crystal, space group, functional, remark, result, lab value
defect chalcopyrite zinc aluminum telluride, -, hybrid DFT (HSE06), -, calculated least direct gap 2.57 eV, -
tetragonal In2 S2 Te1, #109, hybrid DFT (HSE06), -, calculated least direct gap 2.51 eV, -
monoclinic Ga1 In1 O5 Sn1, #10, hybrid DFT (HSE06), -, calculated least direct gap 3.26 eV, -
Hf2ZrN4, Cmcm, hybrid DFT (HSE06), -, calculated least direct gap 1.01 eV; calculated band gap with spin-orbit coupling 0.75 eV; density 10.03 g/cm³; energy above competing phases 7 meV/atom, -
monoclinic Al1 Ga3 N4, #6, hybrid DFT (HSE06), -, calculated least direct gap 3.76 eV, "Al1 Ga3 N4 (alloy, P63mc): band gap = 3.95 eV (film, 106 nm, 300 K, spectroscopic ellipsometry)"
Ga4GeC4, P63mc, hybrid DFT (HSE06), -, calculated least direct gap 2.35 eV; calculated band gap with spin-orbit coupling 1.50 eV, -
rhombohedral Sc2(CN2)3 (scandium carbodiimide), #167, r2SCANh, -, calculated least direct gap 4.54 eV; density 2.36 g/cm³; energy above competing phases -65 meV/atom, -
monoclinic Bi11 F36 Ga1, #5, r2SCAN0, -, calculated least direct gap 7.56 eV; density 8.21 g/cm³; energy above competing phases 33 meV/atom, -
monoclinic O4 Pb1 Zr1, #13, hybrid DFT (HSE06), -, calculated least direct gap 3.45 eV, -
Mn4Si7, P-4c2, hybrid DFT (HSE06), -, calculated least direct gap 1.32 eV, "Mn4Si7 (P-4c2): smallest direct gap = 0.9 eV (film, optical absorption)"
monoclinic Gd2 O9 W2, #14, hybrid DFT (HSE06), -, calculated least direct gap 4.74 eV, -
CuHgInTe3, Cm, hybrid DFT (HSE06), -, calculated least direct gap 0.53 eV; calculated band gap with spin-orbit coupling 0.31 eV; density 6.57 g/cm³; energy above competing phases 7 meV/atom, -
orthorhombic Cu2 Pb1 S2, #62, hybrid DFT (HSE06), -, calculated least direct gap 1.28 eV; calculated band gap with spin-orbit coupling 0.90 eV, -
GaSBr7, Pc, hybrid DFT (HSE06), -, calculated least direct gap 3.16 eV; calculated band gap with spin-orbit coupling 3.02 eV, -
sinhalite (MgAlBO4), -, hybrid DFT (HSE06), -, calculated least direct gap 8.38 eV, -
tetragonal Ce1 N6 Nb2 Sr2, #139, hybrid DFT (HSE06), -, calculated least direct gap 1.89 eV; calculated band gap with spin-orbit coupling 1.61 eV; density 6.01 g/cm³; energy above competing phases -68 meV/atom, -
triclinic iron vanadate, #2, r2SCAN+U, -, calculated least direct gap 2.61 eV, band gap = 2.1 eV (phase I)
HgCd2TeSe2, Cmc21, hybrid DFT (HSE06), -, calculated least direct gap 1.00 eV, -
9R-barium manganite, -, hybrid DFT (HSE06), -, calculated least direct gap 3.66 eV; density 6.20 g/cm³; energy above competing phases 9 meV/atom, "BaMnO3 (β, hexagonal, P63/mmc): density = 6.07 g/cm³ (pycnometry)"
monoclinic F2 K1 Mg2 Na1 O10 Si4, #12, hybrid DFT (HSE06), -, calculated least direct gap 7.27 eV, -
tetragonal Mg1 O4 Sb2, #135, hybrid DFT (HSE06), -, calculated least direct gap 3.41 eV; calculated band gap with spin-orbit coupling 3.39 eV, -
monoclinic Tm2S3 (thulium(III) sulfide), #11, hybrid DFT (HSE06), 4f levels left out, calculated least direct gap 1.98 eV, -
monoclinic Er2 O6 W1, #13, hybrid DFT (HSE06), 4f levels left out, calculated least direct gap 4.84 eV, -
rhombohedral O6 Sn3 W1, #148, hybrid DFT (HSE06), -, calculated least direct gap 1.65 eV; calculated band gap with spin-orbit coupling 1.15 eV; density 7.06 g/cm³; energy above competing phases 141 meV/atom, -